DFT results

trigonal ZnIr₂Sn₂ [P3̄m1, No. 164]; PBEsol; energy of formation -0.20 eV per atom
Ta10CoIr [C2/m]; r2SCAN; volume 17.1 Å³ per atom
ZrAuGe2 [C2/m], neutral Au interstitial, 32-atom cell, from the pure elements; optB88-vdW (remark: doubtful: it includes the strain energy of another functional's geometry); defect formation energy 2.59 eV
triclinic Ag₃Cu₃P₂S₈ [P1, No. 1]; evGW@r2SCAN; computed widest gap near the Fermi level 2.017 eV; computed gap between filled and empty levels 2.017 eV [experiment: Ag1.5Cu1.5PS4 (alloy, Pmn21): band gap 2.37 eV (diffuse reflectance)]
tetragonal TbAu₂Si₂ [I4/mmm, No. 139]; HSE06; density of states within about 0.2 eV of the Fermi level 0.922 states/eV per atom; spin polarisation near the Fermi level -76.54 %; largest spin moment on one atom 5.827 μB [experiment: ordered moment 8.7 μB (for Tb)]
monoclinic Ag₄ZnIn₂(100) [C2/m, No. 12], 11.6 Å thick layer; r2SCAN+D3(BJ)-ATM (remark: doubtful); density of states within about 0.2 eV of the Fermi level 0.403 states/eV per atom
monoclinic Hg₂B₂₃P₁₀As₁₀Sb₅ [C2, No. 5], distant dopant pair; r2SCANh; computed widest gap near the Fermi level 0.471 eV; computed gap between filled and empty levels 0.471 eV
tetragonal Sr₂SbBr(100) [I4₁/amd, No. 141], 9.7 Å thick layer; r2SCAN; computed band gap 1.53 eV
orthorhombic ordered PtGe₀.₅Sn₀.₅ [Pmmn, No. 59]; v2-sregTM; density of states within about 0.2 eV of the Fermi level 0.360 states/eV per atom
monoclinic Mg₆SeS₅ [Pm, No. 6]; PBEsol; hole mass (harmonic mean over directions) 0.800 m_e; energy of mixing from MgSe and MgS in the R3m structure 4.329 meV/atom
Pt12AgZn3 [P4/mmm], neutral Pt vacancy (site 4 of 5), 32-atom cell; r2SCAN; density of states within about 0.4 eV of the Fermi level 0.721 states/eV per atom
kotulskite (PdTe) [P63/mmc], Br substituting for Te, 1 in 16; HSE06; density of states within about 0.4 eV of the Fermi level 0.423 states/eV per atom
monoclinic RhCo₃Ni₂Al₆(001) [C2/m, No. 12], 18.3 Å thick layer; HSE06 (remark: doubtful); work function 4.78 eV
trigonal Hf₂SnS₃Se₃ [P3m1, No. 156], neutral vacant S site (site 2 of 3), 63-atom cell, chemical potentials of the pure elements; rVV10; defect formation energy 1.68 eV
alpha-Ga2O3 [R-3c]; OFR2 (remark: doubtful: it includes the strain energy of another functional's geometry); energy of formation -1.94 eV per atom [experiment: Ga2O3 (C2/m): formation enthalpy -1089 kJ/mol (298.15 K)]
tetragonal YRuPdSi₂ [I4̄m2, No. 119], Zn incorporated on the Si sublattice, 1 out of 10; r2SCAN+SOC (remark: doubtful: it includes the strain energy of another functional's geometry); substitution energy 1.22 eV
Sr3TaTi2O9 [P-3m1], neutral Ta-on-Ti antisite, 45-atom cell, from the pure elements; r2SCAN; defect formation energy 1.61 eV
ScZrZn3 [Cmcm], (001) surface, 8.5 Å film; PBEsol; surface energy 1.71 J/m²
Zr3Al2 [P42/mnm], (100) surface, 11.4 Å film; LDA; density of states within about 0.2 eV of the Fermi level 1.231 states/eV per atom
trigonal SrPtPoO₆(112̄0) [P312, No. 149], 8.1 Å thick layer; rMS-RPBEl; electron affinity 5.07 eV
cubic CoPSe(001) [P2₁3, No. 198], 11.0 Å thick layer; HSEsol; electron affinity 4.65 eV
tetragonal Ga₂S₂Te [I4₁md, No. 109]; r2SCAN; lattice constant a 7.139 Å; lattice constant c 10.23 Å
monoclinic LaAuZn₂Si [C2, No. 5], Al incorporated on the Si sublattice, 1 out of 5; r2SCAN; density of states within about 0.4 eV of the Fermi level 0.375 states/eV per atom
In2Ga5As6Sb [Imm2], neutral As vacancy (site 2 of 6), 28-atom cell; r2SCAN; mean outward shift of the defect site's first shell of neighbours -0.176 Å; largest shift of a host atom 0.760 Å
cubic Y₂O₃ [Ia3̄, No. 206], W incorporated on the Y sublattice (site 2 of 2), 1 out of 16; PBEsol+SOC (remark: doubtful: differences from other cells or methods may come from unequal k-meshes, smearings or other settings); largest spin moment on one atom 1.904 μB
trigonal MgScCu₂Ga₂ [P3̄m1, No. 164], neutral antisite Mg on the Cu sublattice, 36-atom cell, chemical potentials of the pure elements; r2SCAN+rVV10; defect formation energy 0.63 eV
delafossite YCuO₂ [R3̄m, No. 166], S incorporated on the O sublattice, 1 out of 26; LDA; computed widest gap near the Fermi level 2.541 eV; computed gap between filled and empty levels 2.541 eV [experiment: undoped YCuO2 (phase not stated): optical gap 3.5 eV]
tetragonal ordered YSb₂O₄Br₀.₅Cl₀.₅ [I4/mmm, No. 139]; r2SCAN; elastic constant C33 93.01 GPa; elastic constant C44 29.14 GPa; Poisson's ratio (Hill average) 0.261; longitudinal speed of sound in a polycrystal 4.959 km/s; transverse speed of sound in a polycrystal 2.821 km/s; elastic Debye temperature 371.1 K
monoclinic RhBi₂(001) [P2₁/c, No. 14], 6.2 Å thick layer; r2SCAN; surface energy 0.31 J/m²
trigonal MgCd₂Zn₃S₆(101̄0) [P31m, No. 157], 17.6 Å thick layer; HSE06; computed smallest direct gap 3.212 eV
hexagonal ordered Ba₀.₅Ca₀.₅As [P6̄m2, No. 187]; HSE06; volume 31.5 Å³ per atom
monoclinic HfMnO₄ [P2/c, No. 13]; PBEsol (remark: not the ground state); lowest optical phonon at the zone centre (negative if imaginary) 98.06 cm⁻¹